Calculated properties

formula & symmetry & system & functional & remark & result & measured \\
\hline
CuCdAlTe3 & Cm & - & GAM & - & formation energy per atom -0.1 eV per atom & - \\
Pd2Cu & I4/mmm & on the lattice of Au2Cu & MACE-MPA-0 (machine-learned potential) & without LO-TO splitting & highest Γ-point phonon frequency 153 1/cm & - \\
CaAlAsO & P63mc, #186 & - & HSE & - & calculated band gap Eg 2.9 eV & - \\
ScAg2Ga & P4/mmm, #123 & - & PET-OMAD-S (machine-learned potential) & - & bulk modulus 84 GPa & - \\
Sc2ZrIn & Pmmm, #47 & - & PET-OMat-S (machine-learned potential) & - & bulk modulus 65 GPa & - \\
Y4AsP2Te & Cmmm, #65 & - & r²SCAN+SOC & - & volume per atom 25 Å^3/atom & - \\
RbMgH2F & P4/mmm, #123 & - & DFT-LDA & - & calculated band gap Eg 0.6 eV & - \\
PdCuZn2 & P4/mmm, #123 & - & HSE & - & calculated band gap Eg 0.0 eV & - \\
Pb3HgSeTe3 & Amm2, #38 & - & r²SCAN & - & calculated Eg (direct) 0.825 eV & - \\
InGaS2 & P3m1 & - & rVV10 & - & formation energy per atom -0.7 eV per atom & - \\
ordered In0.5Al1.5NAs & P3m1, #156 & - & r²SCAN & - & lowest optical phonon frequency at Γ (imaginary shown as negative) 52.52 1/cm & - \\
low cristobalite (silica) & - & ε_biax = +1% in the (001) plane & DD-RSH-CAM & - & calculated Eg (direct) 10.81 eV & unstrained SiO2 (P42/mnm): optical gap = 8.75 eV (single crystal, 290 K, optical absorption threshold) \\
K2LaBiSe4 & P2/m, #10 & - & GGA-PBEsol & - & formation energy per atom -1.3 eV per atom & - \\
ZnIn2 & I4/mcm & - & vdW-DF-cx & - & bulk modulus 51 GPa & - \\
BaLaZn2Si2 & P-3m1, #164 & ε_biax = +1% in the (0001) plane & r²SCAN & - & cell length a 4.314 Å; lattice parameter c 9.287 Å; density 5.138 g/cm^3; avg. NN distance rNN 2.794 Å; d_min(La–first shell) 3.248 Å; distance from lanthanum to the furthest atom in its first coordination sphere 3.267 Å & - \\
ordered Mg0.5Zn0.5O & R3m, #160 & ε_biax = -1.5% in the (0001) plane & PET-OMAD-S (machine-learned potential) & - & volume per atom 12 Å^3/atom & - \\